DFT results

formula; space group; theory; volume [Å³ per atom]; lab value
cubic Ca3Ni4Ga4; I-43m; r2SCAN; 17.9; -
cubic Y4SnSb3; Pm-3m; r²SCAN+rVV10; 29.6; -
orthorhombic Sr3Au4Ge4; Immm; r2SCAN; 23.5; -
monoclinic C6H12N2S4; C2/m; r²SCAN+rVV10; 10.8; volume = 11.78 Å³/atom (298 K, diffraction)
rhombohedral Na6WO6; R-3; r2SCAN; 12.8; -
BaLaMgRuO6; I-4; r2SCAN; 12.7; -
trigonal NaBaTbBr6; P-31c; r²SCAN+rVV10; 35.5; -
monoclinic Ba2Pt3NbO12; C2; r2SCAN; 14.5; -
tetragonal Sc2Ni2Au; P4/mbm; r2SCAN; 16.0; -
KRhZnH6; P312; r2SCAN; 11.8; -
orthorhombic C10H10Cl5FeN2; Ama2; r²SCAN+rVV10; 12.2; -
orthorhombic V12AlSn3; Pmmm; r2SCAN; 15.4; -
cubic MgPdAgAu; F-43m; r2SCAN; 16.6; -
cubic CsNa4Cu3Cl12; Im-3; r²SCAN+rVV10; 23.6; -
trigonal Zr3TiSb2As2; P3m1; r2SCAN; 21.6; -
cubic Fr2NaBiI6; Fm-3m; r²SCAN+rVV10; 45.7; -
trigonal BaCaAg2In2; P-3m1; r2SCAN; 28.6; -
tetragonal MnAu4Zn2; I4/mmm; r2SCAN; 17.4; -
monoclinic Ba2Pt2Ga; C2/c; r2SCAN; 25.8; -
cubic SrUF6; Fm-3m; r²SCAN+U; 24.4; -
trigonal La2PdPt3In2; P3m1; r2SCAN; 22.1; -
orthorhombic Sc4PtAu3; Pmm2; r2SCAN; 19.6; -
triclinic Sr13Ir2; P-1; r2SCAN; 49.0; -
tetragonal Sr10CuRu4O20; I4/m; r2SCAN; 13.7; -
monoclinic KAgMgCl6; C2; r²SCAN+rVV10; 27.1; -
hexagonal Ca5Ni9P7; P-6; r2SCAN; 15.4; -
trigonal CaMgAg2Al2; P-3m1; r2SCAN; 20.9; -
monoclinic lead selenite; P21/c; r2SCAN; 16.1; volume = 15.87 Å³/atom (diffraction)
triclinic C14H13N5O2S; P-1; r²SCAN+rVV10; 9.7; -
LiTl3O2; C2/m; r²SCAN+rVV10; 19.4; -
Zr5Ga2Se2; Cmce; r2SCAN; 19.7; -
Tl4Np3PuTe8; R-3m; r²SCAN+rVV10; 35.7; -